Calculated properties

crystal, space group, system, functional, remark, result, measured
orthorhombic SnS, "Pnma, no. 62", "(100) biaxial strain, ε = +1%", DFT (LDA), -, calculated smallest direct gap 0.733 eV, "unstrained SnS (orthorhombic layered Pmcn, Pnma): smallest direct gap 1.29 eV (300 K, polarised photoluminescence)"
TaRuN2, "Pmma, no. 51", -, MACE-MPA-0 (machine-learned potential), without LO-TO splitting, highest zone-center phonon frequency 430 cm-1, -
ScCo4Au, "F-43m, no. 216", -, DFT-HSE06, -, calculated band gap 0.00 eV, -
Sr2AgAs, "R-3m, no. 166", -, MACE-MPA-0 (machine-learned potential), -, formation energy -0.69 eV/atom, -
L12 TiIr3, Pm-3m, -, DFT-PBEsol, without LO-TO splitting, highest zone-center phonon frequency 217 cm-1, -
PbTe, "P6_3/mmc, no. 194", +1.6% strain applied along the [11-20] axis, GFN1-xTB (tight binding), -, volume 30.2 Å³/atom, unstrained PbTe (Fm-3m): volume 33.90 Å³/atom (diffraction)
TiNbC, R3m, -, PET-OMAD-S (machine-learned potential), -, elastic constant C44 28.30 GPa; Poisson's ratio (Hill average) 0.358, -
SnGe2O6, "P-31m, no. 162", -, DFT-PBEsol, -, bulk modulus 213 GPa, -
Sc3Ag2, "P-3m1, no. 164", -, DFT-r2SCAN, -, formation energy -0.07 eV/atom, -
Ce3GaN, "Pm-3m, no. 221", -, MACE-MPA-0 (machine-learned potential), -, volume 22.5 Å³/atom, -
Zn5SeS3Te, "Cm, no. 8", -, DFT-r2SCAN, -, hole mass (harmonic mean over directions) 0.446 m_e; shear modulus (Hill average) 32.06 GPa; Young's modulus (Hill average) 83.15 GPa; highest zone-centre vibration of the computed cell 324.5 cm⁻¹; energy of mixing from Zn5Se4Te and Zn5S4Te in the Imm2 structure 3.513 meV/atom; Poisson's ratio (Hill average) 0.297, -
Y2AsTe, "R-3m, no. 166", -, OFR2, -, volume 26.2 Å³/atom, -
Sn4TiS4Se6, P3m1, at 4 GPa, DFT-r2SCAN, -, calculated smallest direct gap 0.491 eV, -
Si5C3Ge2, "I-4m2, no. 119", "(001) biaxial strain, ε = -1.6%", AM05, -, density of states within about 0.2 eV of the Fermi level 0.196 states/eV per atom, -
Au2CdSnSeTe3, "Cm, no. 8", -, AM05, -, volume 31.3 Å³/atom, -
CuIn4AlSe8, "P-42m, no. 111", -, DFT-PBEsol, doubtful: the gap is so narrow that the bands may be inverted, mean electron effective mass 0.08 m_e, -